Ir3Ru4 in R-3m, No. 166
functional: LDA
calculated band-gap energy: 0.00 eV

AsClSi in Ima2, No. 46, at 1 GPa
functional: PBE+D3(BJ)
calculated band-gap energy: 0.87 eV

rhombohedral BFO, at 10 GPa
functional: HSE06
calculated band-gap energy: 3.17 eV

zinc-blende gallium(III) phosphide in F-43m, No. 216
functional: GW (G0W0 from LDA)
calculated band-gap energy: 2.27 eV
experimental value: band gap 2.24 eV (sphalerite, 298 K)

InSbTe3, sheet
functional: LDA
calculated band-gap energy: 0.25 eV

ZrAu2 in I4/mmm
functional: revPBE
calculated band-gap energy: 0.00 eV

NbO6Pb2Sc in Amm2, No. 38
functional: HSE06
calculated band-gap energy: 3.85 eV
experimental value: NbO6Pb2Sc (alloy, Pm-3m): band gap 3.2 eV (optical absorption edge)

Al4CoNiRu2 in Cmmm, No. 65, -3% biaxial strain in the (001) plane, other dimensions held
functional: SCAN
calculated band-gap energy: 0.00 eV

Al2Ga5InTe8 in P3m1, No. 156
functional: PBE0@PBE
calculated band-gap energy: 1.28 eV

GeO4Si in Cc, No. 9, -0.8% biaxial strain in the (001) plane
functional: PBE0@PBE
calculated band-gap energy: 6.83 eV

vanadium(III) oxide chloride (VOCl), atomically thin sheet
functional: AM05
calculated band-gap energy: 0.00 eV

boron phosphide (BP) in R3m, No. 160
functional: rev-vdW-DF2
calculated band-gap energy: 0.82 eV
experimental value: BP (F-43m): band gap 2.0 eV (298 K)

α-germanium monoselenide in Pnma, No. 62, -0.8% biaxial strain in the (100) plane
functional: GW (G0W0 from PBE)
calculated band-gap energy: 0.71 eV
experimental value: unstrained GeSe (orthorhombic, Pnma): band gap 1.14 eV (single crystal)

BaBi2Mg2 in P-3m1, No. 164
functional: PBE0
calculated band-gap energy: 1.64 eV

HgS2Zn in P-4m2, No. 115
functional: PBEsol
calculated band-gap energy: 0.48 eV

AgCs2S4Ta in Fddd, No. 70
functional: HSE06@PBE
calculated band-gap energy: 3.67 eV